Calculated properties

DFT-LDA gives InBAl2As4 (space group Pm) a volume of 21 Å³/atom.
PET-OMat-S (machine-learned potential) gives Sn₂CuAgNi₄ (space group R-3m, no. 166) (uniaxially strained by +1.5% along [0001]) a volume of 14 Å³/atom.
DFT-LDA predicts that MoVH (space group Cm, no. 8) has a volume of 10 Å³/atom.
MACE-MPA-0 (machine-learned potential) gives CsAlSe2 (space group Fd-3m) a volume of 40 Å³/atom.
PET-MAD-S 1.6 (machine-learned potential) gives Sc4InN5 (space group Immm) (-1.6% biaxial strain in the (010) plane) a volume of 11 Å³/atom.
DFT (PBE) gives NiPdSi (space group P-62m, no. 189) a volume of 13 Å³/atom.
DFT (PBEsol) predicts that beta-Si₃N₄ (space group P6₃/m, no. 176) (optimized at 4 GPa from an initial P63/m cell) has a volume of 10 Å³/atom. In experiments on Si3N4 (P63/m) at ambient pressure, the volume is 10.40 Å³/atom (295 K, diffraction).
DFT (PBE) predicts that NiPd₂Co (space group Cm, no. 8) has a volume of 13 Å³/atom.
DFT (PBEsol) predicts that HfTi₂O₅ (space group Cm, no. 8) ((001) biaxial strain, ε = -2.4%) has a volume of 11 Å³/atom.
CHGNet 0.3.0 (machine-learned potential) predicts that TaLuO₄ (space group P2/c, no. 13) has a volume of 13 Å³/atom. As measured, it has a volume of 11.92 Å³/atom (diffraction).
GFN1-xTB (tight binding) predicts that W₃NbSe₈ (space group P-6m2, no. 187) has a volume of 19 Å³/atom.
DFT (PBEsol) predicts that CuAlCl4 (space group Cmmm) (at 6 GPa) has a volume of 18 Å³/atom. Experimentally, CuAlCl4 (Pna21) at ambient pressure has a volume of 25.06 Å³/atom (293 K, diffraction).